DFT-LDA gives sodium tantalate (NaTaO3) (Amm2) an E_form of -2.92 eV per atom. In the lab, NaTaO3 (orthorhombic perovskite, Pnma) shows a formation enthalpy of -1378 kJ/mol (powder, 298 K, oxide melt solution calorimetry with thermochemical cycle).
DFT (PBEsol) gives a 2D form of tantalum disulfide (TaS2) (in-plane εxx = εyy = +1.5%) a min. optical phonon freq. at Γ (imag. as negative) of 219.7 1/cm.
DFT (PBEsol) predicts that TaNbS2F4 (P4/mmm) (-3% uniaxial strain along [100]) has a unit-cell edge length c of 9.359 Å, a ρ_calc of 4.605 g/cc, a nearest-neighbor distance averaged over all atoms of 2.070 Å, a shortest center-to-vertex distance in the Nb coordination polyhedron of 1.965 Å, a distance from niobium to the furthest atom in its first coordination sphere of 2.030 Å and a mean ε_trans of 0.180 %.
DFT (PBEsol) predicts that Cs2S3 (Cmc21) (on the lattice of Cs2Se3) (remark: without LO-TO splitting) has a highest optical phonon frequency at Γ of 459 1/cm.
LAK gives a sheet of GeSb2Se2Te2 (+1.5% uniaxial strain along a shortest lattice vector) a calculated Eg (direct) of 0.847 eV.
r2SCAN meta-GGA predicts that GaAlAsSb (I212121) has a polycrystalline longitudinal sound velocity of 4.941 km s⁻¹, a vt (polycrystal) of 2.870 km s⁻¹ and a Debye temperature derived from elastic moduli of 320.7 K.
TPSS gives CdZn2S3 (P3m1) a cell volume per atom of 21.7 Å^3/atom.
DFT (PBEsol) gives Zn3S2Te (P3m1) a cell volume per atom of 22.0 Å^3/atom.
HSE06@PBE predicts that Al3B5N8 (Pmm2) (under 0.5 GPa) has a calculated band gap of 4.88 eV.
DFT (PBE) predicts that MoMn4SiC (Cmc21) has a cell volume per atom of 11.1 Å^3/atom.
DFT-LDA gives Sr2HfZrO6 (P4/mmm) a cell volume per atom of 13.6 Å^3/atom.
LAK gives Mn2GaAlSn2 (P4mm) (alternating spin-up and spin-down (001) planes) a mean density of states in a window of roughly ±0.4 eV centred on EF of 0.445 states/eV per atom and a maximum local spin moment of 3.418 μB.
HSE06 hybrid DFT gives lithium thiogallate (LiGaS2) (P-3m1) (-1.5% equibiaxial strain in (0001)) a calculated Eg (direct) of 2.950 eV. When unstrained LiGaS2 (orthorhombic Pna21) is measured, the band gap is 4.15 eV (single crystal, optical absorption).
PBE+D3(BJ) gives CaBi2SnO6 (R-3) (-1.5% equibiaxial strain in (0001)) a cell volume per atom of 15.0 Å^3/atom.
rigid-ion Morse (force field) gives SrCaTi2O6 (Cmcm) (-1% equibiaxial strain in (001)) a cell volume per atom of 11.6 Å^3/atom.
DFT-LDA gives cubic strontium hafnate (under 3 GPa) (remark: doubtful) a hole effective mass (harmonic mean over directions) of 1.263 m0.
PET-OMat-S (machine-learned potential) gives Si3P4 (P63/m) a cell volume per atom of 21.8 Å^3/atom.
PET-OMAD-S (machine-learned potential) predicts that defect chalcopyrite cadmium gallium selenide has a cell volume per atom of 25.3 Å^3/atom. Experiment gives it a volume of 25.28 Å³/atom (diffraction).
PBE+D3(BJ) predicts that In3GaSe3S (P3m1) (+2.4% equibiaxial strain in (0001)) has an E_strain of 7.708 meV/atom and an avg. in-plane stress (+ = tension) of 1.748 GPa.
PBE+D3(BJ) predicts that Re4S3Se5 (Cm) has a mean distance between the rhenium site and the 6 closest atoms of 2.489 Å.
MACE-MPA-0 (machine-learned potential) predicts that PbCaTa2O6 (I-42m) has a cell volume per atom of 13.2 Å^3/atom.
PET-OMat-S (machine-learned potential) predicts that molybdenum diarsenide (MoAs2) (C2/m) (C2/m starting geometry) has an E_form of -0.24 eV per atom.
DFT-LDA gives SnWS2Se2 (P3m1) a mean density of states in a window of roughly ±0.2 eV centred on EF of 0.271 states/eV per atom.
PET-OMat-S (machine-learned potential) gives zinc-blende Sn0.5Ge0.5 (under 1.5 GPa) a cell volume per atom of 29.1 Å^3/atom.
DFT (PBE) predicts that MnCoPd3Pt3 (Pmm2) has a distance from palladium to the furthest atom in its first coordination sphere of 2.787 Å.
TPSS gives ordered SnS0.25Se1.75 (Pm) (remark: doubtful) a hole effective mass (harmonic mean over directions) of 0.465 m0.
PET-OMAD-S (machine-learned potential) gives lithium arsenide (Li3As) (P63/mmc) a G_VRH of 30.01 GPa, an E_Hill of 69.78 GPa, a second-order elastic constant C11 of 88.11 GPa, a second-order elastic constant C12 of 17.24 GPa, a second-order elastic constant C13 of 1.29 GPa and a second-order elastic constant C33 of 94.59 GPa.
DFT (PBEsol) predicts that TiNbCo4 (Pmma) (+2.4% biaxial strain in the (010) plane) has an out-of-plane strain ε⊥ for the (010) orientation of -1.762 %.
r2SCAN+rVV10 predicts that Cr3Mn3Zn2C2 (P4mm) has a mean density of states in a window of roughly ±0.2 eV centred on EF of 0.340 states/eV per atom, a spin polarisation in the vicinity of the Fermi level of -8.58 % and a maximum local spin moment of 2.992 μB.
EAM (force field) gives CoPtAl (P3m1) (remark: doubtful: it relaxed to a cell whose proportions differ from the given one's by over 8%) a G_VRH of 56.39 GPa, an E_Hill of 152.9 GPa, a second-order elastic constant C11 of 275.5 GPa, a second-order elastic constant C12 of 150.7 GPa, a second-order elastic constant C13 of 123.4 GPa and a second-order elastic constant C33 of 254.5 GPa.
DFT (PBEsol) predicts that Y3InN4 (Cmmm) has a cell volume per atom of 13.9 Å^3/atom.
r2SCAN meta-GGA gives Ti3Mo3C2O4 (P-3m1) (constrained to the Ti3Mo3C2N4 lattice) (remark: doubtful: the average over energy may be far from the value at the Fermi level itself, and can even change the other way) a mean density of states in a window of roughly ±0.4 eV centred on EF of 0.427 states/eV per atom.